First-principles data

L12 FeAu3 by r²SCAN (remark: not the ground state) -> net magnetic moment μ 0.80 μ_B/atom; vs observed: FeAu3 (alloy, Fm-3m): saturation moment per atom = 0.725 μB